First-principles data

chalcopyrite CuGaS2
functional: HSEsol
volume per atom: 18.3 Å³/atom
expt.: volume = 18.75 Å³/atom (diffraction)

Sc2RhN (I4mm)
functional: r²SCAN
volume per atom: 14.2 Å³/atom

rhombohedral ScPb6As7 (R-3)
functional: revTPSS
volume per atom: 25.4 Å³/atom

tetragonal Ba6SrBi3F8 (P4/mmm)
functional: GGA-PBEsol
volume per atom: 25.2 Å³/atom

monoclinic TlSb2I3 (C2/m)
functional: r2SCAN+rVV10
volume per atom: 38.9 Å³/atom

orthorhombic CrVO4 (Cmcm)
functional: r²SCAN
volume per atom: 11.4 Å³/atom
expt.: volume = 11.38 Å³/atom (diffraction)

tetragonal Be6SiO8 (P-42m)
functional: r²SCAN
volume per atom: 7.5 Å³/atom

trigonal CdInPS (P3m1)
functional: r²SCAN
volume per atom: 25.6 Å³/atom

orthorhombic Ag3Au2In (Pmmm)
functional: r²SCAN
volume per atom: 18.1 Å³/atom

tetragonal KLiMgSiS4 (I-4)
functional: r2SCAN+rVV10
volume per atom: 21.6 Å³/atom

monoclinic Sr2Cu2O5 (P2/c)
functional: r2SCANh
volume per atom: 14.5 Å³/atom

monoclinic (NO)(CO2)(BF4) (P21/m)
functional: r2SCAN+rVV10
volume per atom: 12.7 Å³/atom

tetragonal LaZn2Al2 (I4/mmm)
functional: r²SCAN
volume per atom: 19.8 Å³/atom
expt.: volume = 20.29 Å³/atom (diffraction)

orthorhombic Bi2SnS4 (Pnma)
functional: r²SCAN
volume per atom: 26.6 Å³/atom

Hf8O15 (Imm2)
functional: r²SCAN
volume per atom: 11.4 Å³/atom

monoclinic ScAlBr6 (C2)
functional: r2SCAN+rVV10
volume per atom: 28.6 Å³/atom